DFT results

According to DFT-PBE, ordered Ga0.4Al0.6As0.6Sb0.4 (Cm) has a formation enthalpy of -0.3 eV atom⁻¹.
At the rev-vdW-DF2 level, ordered In0.5Ga0.5Te0.5Se0.25S0.25 (Cm) shows a formation enthalpy of -0.4 eV atom⁻¹.
At the PET-OMat-S (machine-learned potential) level, Al4Sb3As (P-43m) shows a formation enthalpy of -0.2 eV atom⁻¹.
At the DFT-r2SCAN level, Cs2O (R-3m) (remark: doubtful: it includes the strain energy of another functional's geometry) shows a formation enthalpy of -1.1 eV atom⁻¹. As measured, it has a formation enthalpy of -346 kJ/mol (anti-CdCl2 type).
At the PET-OMAD-S (machine-learned potential) level, ordered Sn0.1875Ge0.5625Si0.25 (P3m1) shows a formation enthalpy of 0.1 eV atom⁻¹.
At the DFT-PBEsol level, a sheet of HfZrSe3S shows a formation enthalpy of -1.4 eV atom⁻¹.
At the PET-MAD-S 1.6 (machine-learned potential) level, ordered Sc0.6In0.4N (I4/mmm) shows a formation enthalpy of -1.3 eV atom⁻¹.
At the PBE+D3(BJ) level, TiSnS2Se2 (C2/m) shows a formation enthalpy of -0.8 eV atom⁻¹.
At the DFT-PBEsol level, V2AgLiCs4O8 (Cm) shows a formation enthalpy of -2.1 eV atom⁻¹.
According to rev-vdW-DF2, MoNb3S3Se2Te3 (Pm) has a formation enthalpy of -0.8 eV atom⁻¹.
According to DFT-PBEsol, MnP-type PdSi (Pnma) has a formation enthalpy of -0.6 eV atom⁻¹. When PdSi (Pnma) is measured, the formation enthalpy is -57.8 kJ/mol.
According to DFT-PBEsol, ordered Ta0.5Nb0.5P (Cm) has a formation enthalpy of -1.1 eV atom⁻¹.
According to PET-MAD-S 1.6+D3(BJ) (machine-learned potential), a 2D slab of ordered SnS0.5Se1.5 (Pc) (layer count 1) has a formation enthalpy of -0.4 eV atom⁻¹.
At the PET-OMat-S (machine-learned potential) level, AgMo2KC2 (P-6m2) shows a formation enthalpy of 0.5 eV atom⁻¹.
According to MACE-MPA-0 (machine-learned potential), ordered In0.75Ga0.25P (Amm2) has a formation enthalpy of -0.3 eV atom⁻¹.
According to DFT (LDA), ordered BaSn0.5Ge2.5 (Amm2) has a formation enthalpy of -0.4 eV atom⁻¹.
At the DFT-r2SCAN level, HfSiO4 (I41/amd) shows a formation enthalpy of -3.5 eV atom⁻¹. In the lab, it shows a formation enthalpy of -2050 kJ/mol, or -3.542 eV/atom (powder, 298 K, drop solution calorimetry).
According to DFT-PBEsol, Al2NP (P3m1) has a formation enthalpy of -0.7 eV atom⁻¹.
At the DFT-PBE level, rock salt CsI shows a formation enthalpy of -1.7 eV atom⁻¹. As measured, CsI (Pm-3m) has a formation enthalpy of -337 kJ/mol (298 K).
At the optB88-vdW level, a sheet of PdPtSTe (R3m) (1 layer) shows a formation enthalpy of -0.1 eV atom⁻¹.
According to r2SCAN+D4, a sheet of In6Ga2Se3S5 (remark: doubtful: it includes the strain energy of another functional's geometry) has a formation enthalpy of -0.7 eV atom⁻¹.
At the r2SCAN+SOC level, LuThAl6 (P-6m2) shows a formation enthalpy of -0.4 eV atom⁻¹.
At the PET-MAD-S 1.6+D3(BJ) (machine-learned potential) level, ordered BiSbSe1.5S0.5Te (Pm) shows a formation enthalpy of -0.3 eV atom⁻¹.
At the DFT-PBEsol level, SnSi5C6 (Cm) shows a formation enthalpy of 0.0 eV atom⁻¹.